Simulation summary

Task: estimate the DFT-PBEsol result for Sc3Rh2 [P-3m1].
Answer: C33 138.8 GPa, C44 49.38 GPa, Drude ħω_p (rms average over x, y and z) 3.834 eV, in-plane Drude plasma frequency 3.438 eV, bare c-axis plasma frequency ωp,c 4.522 eV and ρ0λ averaged over transport directions 13.91 10⁻¹⁶ Ω m²

Task: estimate the DFT (r2SCAN) result for TaNb2HfN4 [Pmm2] (on the lattice of TaNb2VN4).
Answer: near-Fermi-level density of states (DOS, window half-width ≈ 0.2 eV) 0.346 states/eV per atom

Q: What does DFT (r2SCAN) give for Rb2ThAu2Te4 [C2/m] (fixed K2ThAu2Te4 cell) (remark: without LO-TO splitting)?
A: The highest-frequency Γ mode without LO–TO splitting is 151 cm⁻¹.

Q: What does OFR2 give for MoNi3 [P6_3/mmc]?
A: The near-Fermi-level density of states (DOS, window half-width ≈ 0.2 eV) is 1.016 states/eV per atom and the total-energy difference E − E_I4/mmm is 33.74 meV per atom.

Task: estimate the hybrid DFT (HSE06) result for Sn3PbSe2Te2 [Fmm2].
Answer: formation energy -0.36 eV/atom

Q: What does DFT-PBEsol give for HfPdGeSi [Pmn2_1]?
A: The near-Fermi-level density of states (DOS, window half-width ≈ 0.2 eV) is 0.388 states/eV per atom.

Task: estimate the DFT (r2SCAN) result for CdPb2S3 [Immm] (-1.6% biaxial strain in the (001) plane).
Answer: strain energy per atom 4.443 meV per atom and mean in-plane stress σ∥ (positive = tensile) -1.855 GPa

Q: What does hybrid DFT (HSE06) give for CsPSSe2 [Immm]?
A: The V/N is 35.9 A^3/atom.

Task: estimate the HISS result for Ti3Mo2Pt [P4/mmm] (P = 2 GPa).
Answer: near-Fermi-level density of states (DOS, window half-width ≈ 0.2 eV) 0.802 states/eV per atom

Q: What does DFT (LDA) give for Li3RhO4 [Cmmm] ((010) in-plane biaxial strain of +1%)?
A: The max. atomic spin moment ms is 0.906 Bohr magnetons.

Task: estimate the r²SCAN+D4 result for NaNCO [Cmcm].
Answer: formation energy -0.27 eV/atom

Task: estimate the EAM (force field) result for D03 Cu3Al (uniaxially strained by +1.5% along [111]) (remark: without LO-TO splitting).
Answer: highest-frequency Γ mode without LO–TO splitting 401 cm⁻¹

Task: estimate the PET-MAD-S 1.6 (machine-learned potential) result for AgCuTl2S4 [I-42m] ((001) in-plane biaxial strain of +2.4%).
Answer: strain energy per atom 4.049 meV per atom and mean in-plane stress σ∥ (positive = tensile) 1.135 GPa

Q: What does DFT (r2SCAN) give for Mg2AgGaTe4 [I-42m] (uniaxially strained by +4.5% along [001]) (remark: without LO-TO splitting)?
A: The highest-frequency Γ mode without LO–TO splitting is 262 cm⁻¹.

Q: What does DFT-PBEsol give for Ag2TiF6 [P-31m]?
A: The formation energy is -2.31 eV/atom.

Task: estimate the DFT-PBEsol result for MgCd2Zn3S6 [Pmm2] (remark: without LO-TO splitting).
Answer: highest-frequency Γ mode without LO–TO splitting 393 cm⁻¹

Task: estimate the DD-r²SCANH result for ordered Hf0.5Zr0.5GeO4 [I-4m2] (+1.6% biaxial strain in (100), no Poisson relaxation).
Answer: theoretical Eg (direct) 7.118 eV

Q: What does DFT-PBEsol give for ordered In0.75Al0.25As0.25Sb0.75 [R3m]?
A: The bulk elastic modulus is 48 GPa.

Q: What does DFT (LDA) give for Ag2SnCdCl6 [R3]?
A: The formation energy is -1.10 eV/atom.

Q: What does hybrid DFT (HSE06) give for CaYAgS3 [C2/m]?
A: The V/N is 22.1 A^3/atom.

Task: estimate the PET-MAD-S 1.6+D3(BJ) (machine-learned potential) result for Ga9NAs8 [P31m].
Answer: bulk elastic modulus 73 GPa

Task: estimate the DFT (r2SCAN) result for AgZrZn2 [P4/mmm] (remark: without LO-TO splitting).
Answer: highest-frequency Γ mode without LO–TO splitting 194 cm⁻¹

Q: What does PET-OMAD-S (machine-learned potential) give for gamma-CuI [F-43m]?
A: The V/N is 26.4 A^3/atom.
In experiments on it, the volume is 27.74 Å³/atom (diffraction).

Task: estimate the DFT-PBEsol result for BaNa2Y [P4/mmm].
Answer: formation energy 0.29 eV/atom

Task: estimate the hybrid DFT (HSE06) result for LaCu2InO4 [P-3m1].
Answer: theoretical band-gap energy 1.61 eV

Task: estimate the TM result for YBiO2F2 [P-4m2].
Answer: theoretical band-gap energy 2.18 eV

Q: What does r²SCAN+D3(BJ)-ATM give for HfIrCu [Cmcm]?
A: The theoretical band-gap energy is 0.00 eV.

Task: estimate the DFT (r2SCAN) result for ordered RaBa0.5Sr1.5Se3 [Cm].
Answer: V/N 34.8 A^3/atom

Task: estimate the r²SCAN+SOC result for MgZr3Pt2PdAl2 [Amm2] (remark: doubtful: it includes the strain energy of another functional's geometry).
Answer: formation energy -0.93 eV/atom

Q: What does MACE-MPA-0 (machine-learned potential) give for ordered Na0.8Li0.2I [R-3m]?
A: The C44 is 9.29 GPa, the Poisson's ratio νH in the Hill approximation is 0.280, the polycrystalline longitudinal elastic wave velocity vl is 2.692 km s⁻¹, the isotropic aggregate VS is 1.489 km s⁻¹ and the Debye temperature from elastic wave velocities is 153.4 K.

Task: estimate the DFT-PBEsol result for Ba2TiSnO6 [Amm2].
Answer: formation energy -2.80 eV/atom

Q: What does WC+SOC give for Zr2TiRh [P4/mmm]?
A: The theoretical band-gap energy is 0.00 eV.